rhombohedral SbI3 [R-3], -0.5% biaxial strain in the (0001) plane / PBE+D3(BJ) (remark: without LO-TO splitting) / ω_max(Γ) 165 1/cm; vs experimental value: unstrained SbI3 (R-3): highest zone-centre phonon 177 cm⁻¹ (powder, Au mode, dispersed in Nujol, infrared absorption)
monoclinic Ge₂Sb₂STe₄ [Cm] / PET-OMAD-S (machine-learned potential) / cell volume per atom 28.8 Å³ per atom
InGa3S4 [P3m1] / r2SCAN+D3(BJ) (remark: doubtful) / average electron effective mass 0.54 m0
SnBiSbTe4, sheet, +3% biaxial strain in its plane / MACE-MPA-0 (machine-learned potential) / E_strain 10.31 meV per atom / mean normal membrane stress (tension positive) 2.173 N/m
In2AlP2Sb [Imm2], +1.5% biaxial strain in the (100) plane / HSE06@PBE / calculated band gap 0.68 eV
monoclinic Na₂Zn₂O₃ [P2₁/c], -3.6% biaxial strain in the (100) plane / mBJ / reciprocal of the direction-averaged inverse hole effective mass 1.293 m0
cubic indium [Pm3̄m] / rSCAN / calculated band gap 0.00 eV; vs experimental value: In (I4/mmm): band gap 0 eV (a metal, no gap)
zeta phase FeZn₁₃, +2% biaxial strain in the (001) plane / MACE-MPA-0 (machine-learned potential) / cell volume per atom 14.8 Å³ per atom; vs experimental value: unstrained FeZn13 (C2/m): volume 14.66 Å³/atom (293 K, diffraction)